DFT results

Calculations on half-Heusler CoSnTa (temperature: 300) with Boltzmann equation in r²SCAN yield a κ$_{l}$,avg (300 K, phonon BTE, r2SCAN) of 23.22 W/m·K, a worst-direction phonon thermal conductivity k$_{ph}$ at 300 K (Boltzmann transport, r2SCAN) of 23.22 W/m·K, a r2SCAN Boltzmann-transport lattice thermal conductivity anisotropy (highest/lowest direction) at 300 K of 1.00, a mean relative phonon linewidth at 300 K (BTE, r2SCAN) of 0.50 % and a relative coherence contribution to the lattice thermal conductivity at 300 K (BTE, r2SCAN) of 0.00 %. Measurements on it find a thermal conductivity of 5.7 W/(m K) (300 K, less the electrons' part). With r2SCAN, we obtain for BaSnS3 (Pnma) (temperature: 300) a lattice contribution to the c-axis thermal conductivity at 300 K from Boltzmann transport theory at the r2SCAN level of 2.07 W/m·K. With r²SCAN+rVV10, we obtain for CsSbTe$_{4}$ (P-1, #2) an atomic volume of 39.6 Å^3/atom. With Boltzmann equation in r²SCAN+U, we obtain for Hg4Fe2In3Cr3O16 (R-3m) (temperature: 300) (remark: without scattering by spins) an average lattice thermal conductivity at 300 K (r2SCAN+U) of 3.37 W/m·K, a κ$_{lat}$ along the lowest-conductivity axis (T = 300 K, BTE, r²SCAN+U) of 3.27 W/m·K and a ratio of κ$_{ph}$ along the most conductive direction to that along the least conductive (300 K, Boltzmann equation, r²SCAN+U) of 1.10.